Simulation summary

Task: estimate the DD-RSH-CAM result for AgCd2AlTe4 (silver cadmium aluminum telluride) (I-42m, No. 121) (+3% biaxial strain in the (001) plane).
Answer: calculated smallest direct gap 1.840 eV

Task: estimate the r²SCAN result for YSc2InN4 (P-42m).
Answer: mean electronic relative permittivity 6.201, long-wavelength refractive index (mean over directions) 2.490 and birefringence (extraordinary less ordinary index) 0.017

Q: What does MACE-MPA-0 (machine-learned potential) give for MgRh3B (Pm-3m)?
A: The bulk modulus is 170 GPa.

Task: estimate the HSEsol result for InAu2Sb (R-3m) (+2.4% uniaxial strain along [1-100]) (remark: doubtful).
Answer: energy relative to the unstrained cell -1.093 meV/atom

Task: estimate the MS0 result for the Ir-Rh-Pt compound IrRh2Pt (I-4m2, No. 119).
Answer: formation energy -0.01 eV per atom

Q: What does HSEsol give for ordered Mg0.5Zn0.5O (C2/m, No. 12) (-2% uniaxial strain along [010])?
A: The calculated smallest direct gap is 4.244 eV.
Experiment gives Mg0.5Zn0.5O (alloy, P63mc) a band gap of 4.5 eV (film).

Task: estimate the HSE result for NaMg2AlSe4 (sodium magnesium aluminum selenide) (I-42m, No. 121) (on the lattice of NaMg2AlS4).
Answer: calculated smallest direct gap 4.007 eV

Task: estimate the r²SCAN result for Ga3AlAsSb3 (Pmm2, No. 25) (+2.4% biaxial strain in the (100) plane, other dimensions held).
Answer: mean distance to the nearest neighbour 2.604 Å, shortest distance from Ga to its first shell of neighbours 2.539 Å and longest distance from Ga to its first shell of neighbours 2.730 Å